{"formula": "orthorhombic BaNd2UO7", "sg": "Cmcm", "case": "temperature: 300", "xc": "Boltzmann equation in PET-OMat, on a structure that the potential relaxed and DFT didn't", "wave-like tunneling fraction of κ_L at room temperature from the Boltzmann transport equation with a machine learning potential [%]": 15, "four-phonon scattering fraction for heat-carrying phonons at room temperature (BTE, MLIP) [%]": 9, "Λ at κ_cum/κ_L = 0.5 (MLP-based phonon BTE, 300 K) [nm]": 15.6}
{"formula": "tetragonal AgGaSnSe4", "sg": "I-4", "case": "temperature: 300", "xc": "Boltzmann equation in PET-MAD, on a structure that the potential relaxed and DFT didn't", "wave-like tunneling fraction of κ_L at room temperature from the Boltzmann transport equation with a machine learning potential [%]": 2, "four-phonon scattering fraction for heat-carrying phonons at room temperature (BTE, MLIP) [%]": 23, "Λ at κ_cum/κ_L = 0.5 (MLP-based phonon BTE, 300 K) [nm]": 96.8}
{"formula": "Na2TaNbS4", "sg": "P-6m2", "case": "temperature: 300", "xc": "Boltzmann equation in PET-MAD, on a structure that the potential relaxed and DFT didn't", "wave-like tunneling fraction of κ_L at room temperature from the Boltzmann transport equation with a machine learning potential [%]": 1, "four-phonon scattering fraction for heat-carrying phonons at room temperature (BTE, MLIP) [%]": 11, "Λ at κ_cum/κ_L = 0.5 (MLP-based phonon BTE, 300 K) [nm]": 41.1}
{"formula": "K2S", "sg": "Pnma", "case": "temperature: 300", "xc": "Boltzmann equation in PET-MAD, on a structure that the potential relaxed and DFT didn't", "wave-like tunneling fraction of κ_L at room temperature from the Boltzmann transport equation with a machine learning potential [%]": 31, "four-phonon scattering fraction for heat-carrying phonons at room temperature (BTE, MLIP) [%]": 17, "Λ at κ_cum/κ_L = 0.5 (MLP-based phonon BTE, 300 K) [nm]": 3.3}
{"formula": "orthorhombic Rb2Pd3S4", "sg": "Fddd", "case": "temperature: 300", "xc": "Boltzmann equation in PET-MAD, on a structure that the potential relaxed and DFT didn't", "wave-like tunneling fraction of κ_L at room temperature from the Boltzmann transport equation with a machine learning potential [%]": 8, "four-phonon scattering fraction for heat-carrying phonons at room temperature (BTE, MLIP) [%]": 15, "Λ at κ_cum/κ_L = 0.5 (MLP-based phonon BTE, 300 K) [nm]": 6.9}
{"formula": "marcasite FeTe2", "case": "temperature: 300", "xc": "Boltzmann equation in PET-MAD, on a structure that the potential relaxed and DFT didn't", "wave-like tunneling fraction of κ_L at room temperature from the Boltzmann transport equation with a machine learning potential [%]": 0.0, "four-phonon scattering fraction for heat-carrying phonons at room temperature (BTE, MLIP) [%]": 3, "Λ at κ_cum/κ_L = 0.5 (MLP-based phonon BTE, 300 K) [nm]": 77.4, "κ_lat (a axis, 300 K, MLIP-BTE) [W/(m·K)]": 17.11, "lattice thermal conductivity along the b axis at room temperature from the Boltzmann transport equation with a machine-learning potential [W/(m·K)]": 16.03, "MLIP-based BTE lattice thermal conductivity along c at room temperature [W/(m·K)]": 16.30, "experiment": "thermal conductivity = 3.36 W/(m K) (polycrystal, 300 K, measured total)"}
{"formula": "rhombohedral Y2Mg2ZnN4", "sg": "R-3m", "case": "temperature: 300", "xc": "Boltzmann equation in PET-MAD, on a structure that the potential relaxed and DFT didn't", "wave-like tunneling fraction of κ_L at room temperature from the Boltzmann transport equation with a machine learning potential [%]": 3, "four-phonon scattering fraction for heat-carrying phonons at room temperature (BTE, MLIP) [%]": 6, "Λ at κ_cum/κ_L = 0.5 (MLP-based phonon BTE, 300 K) [nm]": 19.3}
{"formula": "tetragonal Rb2Li2TiTe4", "sg": "P42/mcm", "case": "temperature: 300", "xc": "Boltzmann equation in PET-MAD, on a structure that the potential relaxed and DFT didn't", "wave-like tunneling fraction of κ_L at room temperature from the Boltzmann transport equation with a machine learning potential [%]": 22, "four-phonon scattering fraction for heat-carrying phonons at room temperature (BTE, MLIP) [%]": 24, "Λ at κ_cum/κ_L = 0.5 (MLP-based phonon BTE, 300 K) [nm]": 8.3}
{"formula": "hexagonal NaCdSb", "sg": "P63mc", "case": "temperature: 300", "xc": "Boltzmann equation in PET-MAD, on a structure that the potential relaxed and DFT didn't", "wave-like tunneling fraction of κ_L at room temperature from the Boltzmann transport equation with a machine learning potential [%]": 7, "four-phonon scattering fraction for heat-carrying phonons at room temperature (BTE, MLIP) [%]": 9, "Λ at κ_cum/κ_L = 0.5 (MLP-based phonon BTE, 300 K) [nm]": 17.1}
{"formula": "KAuO2", "sg": "Cmcm", "case": "temperature: 300", "xc": "Boltzmann equation in PET-MAD, on a structure that the potential relaxed and DFT didn't", "wave-like tunneling fraction of κ_L at room temperature from the Boltzmann transport equation with a machine learning potential [%]": 4, "four-phonon scattering fraction for heat-carrying phonons at room temperature (BTE, MLIP) [%]": 14, "Λ at κ_cum/κ_L = 0.5 (MLP-based phonon BTE, 300 K) [nm]": 10.5}
{"formula": "Ca2PtO4", "sg": "Cmmm", "case": "temperature: 300", "xc": "Boltzmann equation in PET-OMAD, on a structure that the potential relaxed and DFT didn't", "wave-like tunneling fraction of κ_L at room temperature from the Boltzmann transport equation with a machine learning potential [%]": 1, "four-phonon scattering fraction for heat-carrying phonons at room temperature (BTE, MLIP) [%]": 5, "Λ at κ_cum/κ_L = 0.5 (MLP-based phonon BTE, 300 K) [nm]": 48.0}
{"formula": "antiperovskite Sr3SbN", "case": "temperature: 300", "xc": "Boltzmann equation in PET-MAD, on a structure that the potential relaxed and DFT didn't", "wave-like tunneling fraction of κ_L at room temperature from the Boltzmann transport equation with a machine learning potential [%]": 8, "four-phonon scattering fraction for heat-carrying phonons at room temperature (BTE, MLIP) [%]": 13, "Λ at κ_cum/κ_L = 0.5 (MLP-based phonon BTE, 300 K) [nm]": 4.1}
{"formula": "trigonal CsNbMoN4", "sg": "P31c", "case": "temperature: 300", "xc": "Boltzmann equation in PET-OMAD, on a structure that the potential relaxed and DFT didn't", "wave-like tunneling fraction of κ_L at room temperature from the Boltzmann transport equation with a machine learning potential [%]": 20, "four-phonon scattering fraction for heat-carrying phonons at room temperature (BTE, MLIP) [%]": 21, "Λ at κ_cum/κ_L = 0.5 (MLP-based phonon BTE, 300 K) [nm]": 2.8}
{"formula": "rhombohedral AgAlC2O6", "sg": "R-3", "case": "temperature: 300", "xc": "Boltzmann equation in PET-MAD, on a structure that the potential relaxed and DFT didn't", "wave-like tunneling fraction of κ_L at room temperature from the Boltzmann transport equation with a machine learning potential [%]": 6, "four-phonon scattering fraction for heat-carrying phonons at room temperature (BTE, MLIP) [%]": 11, "Λ at κ_cum/κ_L = 0.5 (MLP-based phonon BTE, 300 K) [nm]": 8.4}
{"formula": "tetragonal BaSr2GeO5", "sg": "I4/mcm", "case": "temperature: 300", "xc": "Boltzmann equation in PET-MAD, on a structure that the potential relaxed and DFT didn't", "wave-like tunneling fraction of κ_L at room temperature from the Boltzmann transport equation with a machine learning potential [%]": 21, "four-phonon scattering fraction for heat-carrying phonons at room temperature (BTE, MLIP) [%]": 13, "Λ at κ_cum/κ_L = 0.5 (MLP-based phonon BTE, 300 K) [nm]": 7.6}
{"formula": "TaON", "sg": "Pca21", "case": "temperature: 300", "xc": "Boltzmann equation in PET-MAD, on a structure that the potential relaxed and DFT didn't", "wave-like tunneling fraction of κ_L at room temperature from the Boltzmann transport equation with a machine learning potential [%]": 5, "four-phonon scattering fraction for heat-carrying phonons at room temperature (BTE, MLIP) [%]": 4, "Λ at κ_cum/κ_L = 0.5 (MLP-based phonon BTE, 300 K) [nm]": 15.8}